* BaLa2ZnO5 (space group I4/mcm), Cd_Zn, substitution level 1/4: r2SCAN lattice constant a 6.914 Å, lattice constant c 11.77 Å, mean distance from the doped site to its 4 nearest neighbours 2.108 Å, change in volume per atom 1.829 %
* BaCu2Se2 (space group P-3m1): HSE06 theoretical smallest direct gap 1.669 eV; vs lab value: BaCu2Se2 (Pnma): band gap = 1.8 eV (powder, 295 K, diffuse reflectance)
* Cs4IrO4 (space group C2/m): PBEsol largest spin moment on one atom 1.122 μB
* Li3TaO4 (space group I-43m), v_Li^0, cell size N_atoms = 32: LDA net spin moment of the cell 0.932 μB, largest spin moment on one atom 0.103 μB
* Fe6PdPt3Ni4 (space group P1): PBEsol density of states within about 0.4 eV of the Fermi level 1.036 states/eV per atom, spin polarisation near the Fermi level -38.80 %, largest spin moment on one atom 2.813 μB, energy of mixing from Fe3Pt2Ni2 and Fe3Pd2Ni2 in the C2/m structure -1.699 meV/atom
* Rb2CaSn2Se4 (010) (space group C2/m), film thickness 4.2 Å: HSE06 theoretical smallest direct gap 1.831 eV
* Mg2Pb5S5Se2 (space group Cm): PBEsol (remark: doubtful: it relaxed to a cell whose proportions differ from the given one's by over 8%) theoretical gap between filled and empty levels 0.069 eV
* ordered Mg0.25Cd0.75Te (space group I-42m), v_Cd^0 (site 2 of 2), 32-atom supercell, elemental reference states: PBEsol (remark: doubtful) defect formation energy 2.62 eV